Calculated properties

When orthorhombic Li₅Ni₇ (space group Pmm2) is calculated with PBEsol+DMFT, the computed band gap is 0.00 eV.
We ran r2SCAN on monoclinic Ir₂La₅ (001) (space group C2/c) (3.6 Å thick) and found that its computed band gap is 0.00 eV.
We ran HSE06 on monoclinic iridium monosilicide (010) (space group P2₁/c) (6.8 Å thick) and found that its computed band gap is 0.00 eV.
When monoclinic Pd₈Pt₂Rh (110) (space group C2/m) (11.2 Å thick) is calculated with PBEsol, the computed band gap is 0.00 eV.
We ran PBEsol0 on KCuSiC (space group P4mm) and found that its computed band gap is 1.74 eV.
When a film, in (110) orientation, of Rb₂TeO₂F₄ (t_film ≈ 10 Å, surface ∥ parent {10-10}_hex, Cs replacing the outermost Rb) is calculated with PBEsol, the computed band gap is 3.18 eV.
We ran PBEsol on tetragonal IrRuBaAs₂ (100) (space group I4̄m2) (8.2 Å thick) and found that its computed band gap is 0.00 eV.
When tetragonal Rh₂FeGe (space group I4/mmm) is calculated with HSE06, the computed band gap is 0.00 eV.
We ran HSE12s on the (100) surface of Sc5SiTe4 (space group I4/m) (4.5 Å film) and found that its computed band gap is 0.00 eV.
We ran HSE06 on orthorhombic CoLaGe₂Si (space group Fmm2) and found that its computed band gap is 0.00 eV.
We ran LDA on the (101) surface of Mo2Pd3 (space group I4/mmm) (8.1 Å film) and found that its computed band gap is 0.00 eV.
When SrCa2In2Ge (space group Cmcm) is calculated with r2SCAN, the computed band gap is 0.00 eV.
When monoclinic CuAg₉ (space group C2/m) is calculated with HISS, the computed band gap is 0.00 eV.
We ran HSE06 on monoclinic TlMgCsTe₂ (010) (space group C2/m) (9.4 Å thick) and found that its computed band gap is 2.53 eV.
We ran PBEsol on the (10-10) surface of LiSnS2 (space group R-3m) (5.4 Å film) and found that its computed band gap is 0.00 eV.
We ran HSE06 on tetragonal RhMo (110) (space group P4/mmm) (5.8 Å thick) and found that its computed band gap is 0.00 eV. Experimentally, bulk RhMo (phase not stated) has a band gap of 0 eV (a metal, no gap).
We ran r2SCAN on tetragonal GeSiC (space group I4̄m2) and found that its computed band gap is 0.00 eV.
When the (11-20) surface of CoAg2Cu (space group R3m) (4.1 Å film) is calculated with PBEsol, the computed band gap is 0.00 eV.
When orthorhombic GaAu₄Hf (space group Cmmm) is calculated with HSE06, the computed band gap is 0.00 eV.
We ran r2SCAN on T-yttrium niobate and found that its computed band gap is 4.36 eV. Experimentally, YNbO4 (monoclinic fergusonite, C2/c) has a band gap of 4.55 eV (powder, UV-vis diffuse reflectance).
We ran mBEEF on PdPtCuAl (space group Fmmm) and found that its computed band gap is 0.00 eV.
When the (100) surface of In3PAs2 (space group Imm2) (4.3 Å film) is calculated with HSE06, the computed band gap is 2.32 eV. In experiments on bulk In3PAs2 (alloy, F-43m), the band gap is 0.7 eV (0 K, transmission edge and photoluminescence).
When Sc3InAl2N6 (space group Cm) is calculated with HSE06, the computed band gap is 3.15 eV.
We ran rMS-RPBEl on the (101) surface of Ni5Cu (space group P4/mmm) (4.8 Å film) and found that its computed band gap is 0.00 eV.
When cubic CoPTe (space group P2₁3) is calculated with HSE06, the computed band gap is 1.13 eV.
We ran PBEsol on cubic HgCs₂F₆ (110) (space group Fm3̄m) (6.4 Å thick) and found that its computed band gap is 0.00 eV.
We ran r2SCAN on a film, in (110) orientation, of CuTiZr₂ (~11 Å thick, outermost Cu replaced by Ag) and found that its computed band gap is 0.00 eV.
When rhombohedral Pd₂AgCo₃Sb₆ (space group R3̄) is calculated with GAM, the computed band gap is 0.00 eV.
We ran PBEsol on HgZn3Te4 (space group Cm) and found that its computed band gap is 0.56 eV.
We ran r²SCAN+D3(BJ)-ATM on tetragonal PdSr₂ (space group I4/mcm) and found that its computed band gap is 0.00 eV.
We ran PBEsol on trigonal BiZrHfSb (space group P3̄m1) and found that its computed band gap is 0.00 eV.
When tetragonal BiNi₂LaAs (100) (space group P4/nmm) (8.8 Å thick) is calculated with PBEsol, the computed band gap is 0.00 eV.